PBE0@PBE predicts that a free-standing 2D crystal of 3R-MoS2 (N = 2 layers) (remark: doubtful) has an ionization potential of 5.99 eV. In the lab, MoS2 (2H monolayer, P63/mmc) shows an ionisation energy of 6.02 eV (monolayer, UPS).
LDA+U gives the (11-20) ZnGeN2 surface (No. 160) (t_film = 9.7 Å) an ionization potential of 5.88 eV.
r2SCAN predicts that the (010) brookite TiO2 surface (No. 61) (t_film = 13.9 Å) has an ionization potential of 8.10 eV. Experiment gives TiO2 (anatase, I41/amd) an ionisation energy of 7.3 eV (valence band maximum relative to vacuum).
r2SCAN gives the (100) BPS4 surface (No. 82) (t_film = 5.3 Å) an ionization potential of 6.11 eV.
PBE0@PBE gives a free-standing 2D crystal of CdPbO2 (No. 99) (1L nanosheet) (remark: doubtful) an ionization potential of 5.50 eV.
r²SCAN+SOC predicts that a (100)-cut slab of ThAgPO (ca. 8 Å thick, in the ordered crystal's own setting) has an ionization potential of 3.26 eV.
PBEsol predicts that the (110) surface of zinc-blende GaP (F-43m) (3.8 Å film) has an ionization potential of 5.57 eV. In the lab, it shows an ionisation energy of 6.01 eV ((110) face).
PBEsol predicts that the (11-20) layered hexagonal AlN surface (t_film = 13.2 Å) has an ionization potential of 4.65 eV. Measurements on AlN (P63mc) find an ionisation energy of 9.5 eV (air-exposed epitaxial film, unchanged after sputter and anneal, synchrotron ARUPS).
PBE+D4 predicts that the (11-20) BaCa2S3 surface (No. 164) (t_film = 4.1 Å) has an ionization potential of 4.70 eV.
LDA gives the (11-20) GaAlPAs surface (No. 156) (t_film = 5.9 Å) an ionization potential of 5.61 eV.
HSE06@PBE gives the (10-10) MgTe surface (No. 181) (t_film = 10.3 Å) an ionization potential of 6.02 eV.
HSE06@PBE predicts that the (10-10) Mg6S3Te2Se surface (No. 157) (t_film = 19.2 Å) has an ionization potential of 6.40 eV.